First-principles data

| formula | symmetry | case | method | V/N [Å3/atom] | experimental value |
|---|---|---|---|---|---|
| PbSi7C4Ge4 | P3m1, no. 156 | at p = 7.5 GPa | GFN1-xTB (tight binding) | 15.6 | - |
| CuCa2O2Cl2 | I4/mmm, no. 139 | - | rev-vdW-DF2 | 15.9 | volume 15.99 Å³/atom (diffraction) |
| Cd6AgAu | R-3m, no. 166 | - | PET-OMAD-S (machine-learned potential) | 19.1 | - |
| LiPSe2 | C2/m, no. 12 | - | PBE | 21.9 | - |
| PbZrSrBaO6 | Pmmm, no. 47 | - | rVV10+U | 15.5 | - |
| normal spinel Mg2TiO4 | Fd-3m | - | PET-OMAD-S (machine-learned potential) | 10.5 | - |
| Fe2PtNi | Pmm2 | -0.5% biaxial strain in the (010) plane | PBEsol | 12.1 | - |
| MnKS2 | C2/c, no. 15 | [100] axis strained uniaxially by +1.6% | SevenNet-l3i5 (machine-learned potential) | 24.0 | - |
| ZrSi2O6 | C222, no. 21 | at p = 3 GPa | PBEsol+U | 16.6 | - |
| SnSi2CGe2 | P3m1, no. 156 | - | PBE | 20.1 | - |
| Pb4S3Se | P2/c, no. 13 | - | PBE | 27.7 | - |
| Cu2Cl3 | R-3c, no. 167 | - | MACE-MPA-0 (machine-learned potential) | 18.8 | - |
| Ga3AlN3P | P3m1 | +0.75% biaxial strain in the (0001) plane | PET-MAD-S 1.6 (machine-learned potential) | 13.3 | - |
| SiGe | P3m1, no. 156 | - | Tersoff (force field) | 21.3 | - |
| MoWO6 | P4212, no. 90 | - | LDA | 12.9 | - |
| Cd2SrP2 | P-3m1, no. 164 | - | PBEsol | 23.2 | - |
| Al3Cu2Ru | Fmm2, no. 42 | - | MACE-MPA-0 (machine-learned potential) | 13.9 | - |
| NbV2RuO8 | Cmmm, no. 65 | - | SevenNet-0 (machine-learned potential) | 11.1 | - |
| WHfN2 | P-3m1, no. 164 | (10-10) plane strained biaxially by -0.5% | PBEsol | 10.6 | - |
| KCsI2 | P-3m1, no. 164 | - | PBEsol | 49.6 | - |
| Co6TaGe6 | P6/mmm, no. 191 | [1-100] axis strained uniaxially by +2% | r²SCAN | 12.8 | - |
| spinel Ga2MgO4 | - | at p = 1.5 GPa | CHGNet 0.3.0 (machine-learned potential) | 10.7 | - |
| SrBa3H6N2Se12 | P-6, no. 174 | - | r2SCAN+D3(BJ) | 23.4 | - |
| NiTiHf2Si4 | Pm, no. 6 | - | PET-MAD-S 1.6 (machine-learned potential) | 15.5 | - |